Simulation summary

r²SCAN predicts that Cs2CaCd2Se4 in C2/m, monoclinic (-2% biaxial strain in the (010) plane) has an average volume per atom of 31.6 Å³/atom.
HSE gives InCu2Bi in Pmmn an average volume per atom of 20.2 Å³/atom.
r²SCAN predicts that HgZn2Te3 in C2 has an average volume per atom of 28.1 Å³/atom.
r²SCAN predicts that Ge5C in P21, monoclinic (+4.5% uniaxial strain along [010]) has an average volume per atom of 17.4 Å³/atom.
PET-OMAD-S (machine-learned potential) gives Al5NAs4 in R3m, rhombohedral an average volume per atom of 20.2 Å³/atom.
r2SCAN+D3(BJ) gives 2H-WSe2 in P63/mmc (at 3 GPa) an average volume per atom of 19.5 Å³/atom. When WSe2 (P63/mmc) at ambient pressure is measured, the volume is 20.15 Å³/atom (diffraction).
TM predicts that Fe2Ni2Al in R-3m, rhombohedral has an average volume per atom of 11.3 Å³/atom.
PET-MAD-S 1.6 (machine-learned potential) gives TiWPtAl3 in Amm2, orthorhombic (-3% uniaxial strain along [010]) an average volume per atom of 15.0 Å³/atom.
GGA-PBEsol predicts that Ru3Al5 in I4mm, tetragonal has an average volume per atom of 13.9 Å³/atom.
AM05 gives LaSc2Ga2 in I4/mmm, tetragonal an average volume per atom of 23.5 Å³/atom.
r²SCAN gives Ti2Nb2CN3 in P4mm, tetragonal an average volume per atom of 10.3 Å³/atom.
rev-vdW-DF2 gives Sn5Si in P-62m, hexagonal an average volume per atom of 27.2 Å³/atom.
HSE predicts that In2SiGeO7 in P21 has an average volume per atom of 12.4 Å³/atom.
r²SCAN gives AgCuCdSiSe4 in I-4, tetragonal (+3.6% uniaxial strain along [110]) an average volume per atom of 24.2 Å³/atom.
GGA-PBEsol gives LaMo2Si2C in P4/mmm (+1.6% uniaxial strain along [110]) an average volume per atom of 16.1 Å³/atom.
GGA-PBEsol predicts that TiLi2 in P6/mmm has an average volume per atom of 16.3 Å³/atom.